Calculated properties

Al2RuO5 [C2/c] by r²SCAN => volume 9.2 Å³/atom
V3Mn3C [Fd-3m] by r²SCAN => formation enthalpy -0.20 eV/atom
Mn2Ni3Si3 [Pm] by r²SCAN => formation enthalpy -0.41 eV/atom
Zr2WN4 [C2/m] by r²SCAN => volume 12.3 Å³/atom
Ba3Mn2IrO9 [R-3m] by r2SCAN+U => formation enthalpy -2.31 eV/atom
Tm2Ge2O7 (thulium pyrogermanate) [Fd-3m] by r²SCAN (remark: 4f moments left out) => net magnetization 0.00 μ_B/atom
LiSi2O3N [Pc] by evGW0 from r2SCAN => lowest direct quasiparticle bandgap at the evGW₀ level 8.11 eV
AgBBr4 [I-4] by HSE => calculated bandgap 4.70 eV
CaMnN2 [P21/c] by r²SCAN => modulus of elasticity in shear 27 GPa, tensile modulus 72 GPa
CuCoO(AsO4) [C2/m] by r2SCAN+U+rVV10 => density 4.75 g/cc, energy relative to the most stable decomposition products 95 meV atom⁻¹
LiMnTe2 [P3m1] by r²SCAN => density 4.32 g/cc, energy relative to the most stable decomposition products 175 meV atom⁻¹, cohesive energy per atom 2.91 eV/atom, total density of states (TDOS) at EF 0.46 per eV per atom
AgZnBSe3 [Cc] by r2SCAN+rVV10 => calculated bandgap 2.02 eV
P2ON2F2 [Fdd2] by r²SCAN => net magnetization 0.00 μ_B/atom
Y2Fe3CoGe4 [P-4m2], double counting: fixed, bands: r2scan, kelvin: 600 by r2SCAN+DMFT at 600 K with a fixed double counting, paramagnetic => DMFT gap in the paramagnetic phase 0.0 eV, largest PM-state long-lived site magnetic moment along one axis calculated with DMFT 1.49 Bohr magnetons, largest equal-time local moment along one axis in DMFT 2.19 Bohr magnetons
HfMn [Pm-3m] by PBEsol+DMFT at 600 K with a fixed double counting => percentage of magnetic-ion-derived states at the poorer edge of the DMFT gap Eg, reported as 0 if Eg is zero or set by a wide band 0.00 %, mean persistent Mn moment (DMFT) 1.16 Bohr magnetons
Co2Hf2NbN5 [P1] by r²SCAN => density 9.72 g/cc, energy relative to the most stable decomposition products 75 meV atom⁻¹
(001)-oriented LiMnC surface [P4/nmm] by GGA-PBEsol => specific surface energy 0.77 J/m^2
SrTa3Au [Pmma] by r²SCAN => formation enthalpy -0.24 eV/atom
Ag2VO(SO4)2 [Cc] by r2SCAN+U+rVV10 => formation enthalpy -1.44 eV/atom
Sn2TaO6 [P-31c] by r2SCAN+rVV10 => net magnetization 0.00 μ_B/atom
CaCu3SnTc3O12 [Pmmn] by r2SCAN+U => bulk modulus B0 221 GPa
ScSiO3 [P41212] by r²SCAN => calculated bandgap 3.84 eV
B1 rubidium fluoride by r²SCAN => volume 22.4 Å³/atom; vs experiment: volume 22.43 Å³/atom (diffraction)
Fe7Si [Pm-3], double counting: fixed, bands: pbesol, kelvin: 600 by PBEsol+DMFT at 600 K with a fixed double counting, paramagnetic => DMFT gap in the paramagnetic phase 0.0 eV, DMFT quasiparticle mass enhancement m*/mb 3.69, γ per formula unit (DMFT) 208.3 mJ/(mol K²), largest PM-state long-lived site magnetic moment along one axis calculated with DMFT 1.56 Bohr magnetons, largest equal-time local moment along one axis in DMFT 2.26 Bohr magnetons
4H-silicon carbide by AFQMC on cohesion (against r2SCAN) => AFQMC correction to the cohesive energy 0.03 eV/atom
SrCu2RhN3 [Pmm2] by r²SCAN => net magnetization 0.00 μ_B/atom
Ga6B [Pm-3m] by r²SCAN => net magnetization 0.00 μ_B/atom
CaMnAl2O6 [P21/c] by r2SCAN+U => formation enthalpy -2.97 eV/atom
FeIr [P63/mmc] by r²SCAN => volume 13.3 Å³/atom
ScRu3Au [P1] by the learned potential PET-MAD, at its own relaxed structure and not DFT's => MLIP-relaxed volume 15.67 Å³/atom, formation energy ΔEf with structures relaxed and evaluated by a machine-learned interatomic potential -0.305 eV/atom, MLIP energy above competing phases (MLIP-relaxed structures) 92 meV atom⁻¹
HfO(NO3)2 (hafnyl nitrate) [Pbcn] by r2SCAN+rVV10 => formation enthalpy -1.30 eV/atom
Sr2RuNbO6 [I4122], double counting: following, bands: r2scan, kelvin: 600 by r2SCAN+DMFT at 600 K, paramagnetic => DMFT gap in the paramagnetic phase 0.0 eV